First-principles data

Calculations on alpha-ThSi2-type lanthanum disilicide (constrained to the SrSi2 lattice) with PET-OMAD-S (machine-learned potential) (remark: without LO-TO splitting) yield a top optical phonon of 398 cm-1. With PET-OMAD-S (machine-learned potential), we obtain for LaRu2P2 in I4/mmm (remark: without LO-TO splitting) a top optical phonon of 378 cm-1. Calculations on beryllium in P63/mmc with PET-OMAD-S (machine-learned potential) (remark: without LO-TO splitting) yield a top optical phonon of 701 cm-1. With PBEsol, we obtain for YGaN2 in P-4m2 (at 7.5 GPa) (remark: without LO-TO splitting) a top optical phonon of 635 cm-1. Calculations on D022 VNi3 in I4/mmm with PBEsol (remark: without LO-TO splitting) yield a top optical phonon of 278 cm-1. Calculations on SrAs2O6 in P-31m with PET-OMAD-S (machine-learned potential) (remark: without LO-TO splitting) yield a top optical phonon of 720 cm-1. With PBEsol, we obtain for SbAl3As4 in P-43m (remark: without LO-TO splitting) a top optical phonon of 332 cm-1. As measured, unstrained CeO2 (fluorite, Fm-3m) has a highest zone-centre phonon of 465 cm⁻¹. Calculations on ceria (ceric oxide) ((001) in-plane biaxial strain of +2%, no out-of-plane cell relaxation) with PBEsol (remark: without LO-TO splitting) yield a top optical phonon of 427 cm-1. With PBEsol, we obtain for WAlN2 in P3m1 (remark: without LO-TO splitting) a top optical phonon of 765 cm-1. In the lab, BeSe (F-43m) shows a highest zone-centre phonon of 501 cm⁻¹ (film, Raman scattering). With PBEsol, we obtain for B3 beryllium selenide (external pressure of 10 GPa) (remark: without LO-TO splitting) a top optical phonon of 586 cm-1. Calculations on NbZrRuC in P-6m2 with PET-MAD-S 1.6 (machine-learned potential) (remark: without LO-TO splitting) yield a top optical phonon of 554 cm-1. In experiments on unstrained CuAlO2 (rhombohedral delafossite, R-3m), the highest zone-centre phonon is 767.2 cm⁻¹ (Raman spectroscopy). With PBEsol, we obtain for delafossite copper aluminum dioxide in R-3m ((0001) in-plane biaxial strain of +1%, no out-of-plane cell relaxation) (remark: without LO-TO splitting) a top optical phonon of 743 cm-1. With PET-OMAD-S (machine-learned potential), we obtain for LiCu2Al in Fm-3m (remark: without LO-TO splitting) a top optical phonon of 431 cm-1. With PBE, we obtain for CoCu2Al in P4/mmm (remark: without LO-TO splitting) a top optical phonon of 307 cm-1. With PBEsol, we obtain for InGaPSb in P4mm (remark: without LO-TO splitting) a top optical phonon of 287 cm-1. Calculations on CuTaW2 in P4mm with r²SCAN (remark: without LO-TO splitting) yield a top optical phonon of 209 cm-1. Calculations on nickel monoboride in Cmcm (+3% (001) biaxial strain) with PET-MAD-S 1.6 (machine-learned potential) (remark: without LO-TO splitting) yield a top optical phonon of 733 cm-1. Calculations on ScCuS2 in P3m1 with PBEsol (remark: without LO-TO splitting) yield a top optical phonon of 372 cm-1. Calculations on antifluorite dimagnesium plumbide with LDA (remark: without LO-TO splitting) yield a top optical phonon of 212 cm-1. Measurements on unstrained RbN3 (I4/mcm) find a highest zone-centre phonon of 2008 cm⁻¹ (infrared). With PBEsol, we obtain for RbN3 in P4/mmm (+3% biaxial strain in the (100) plane) (remark: without LO-TO splitting) a top optical phonon of 2153 cm-1. Calculations on ScInGaN3 in P3m1 with PBEsol (remark: without LO-TO splitting) yield a top optical phonon of 617 cm-1. Calculations on ScAlN2 in P3m1 (+0.8% (0001) biaxial strain) with SevenNet-l3i5 (machine-learned potential) (remark: without LO-TO splitting) yield a top optical phonon of 689 cm-1. Experimentally, BN (F-43m) has a highest zone-centre phonon of 1054 cm⁻¹. With PBEsol, we obtain for boron nitride in F-43m (remark: without LO-TO splitting) a top optical phonon of 1047 cm-1. Calculations on Ta3NbC4 in P4/mmm with PBEsol (remark: without LO-TO splitting) yield a top optical phonon of 655 cm-1.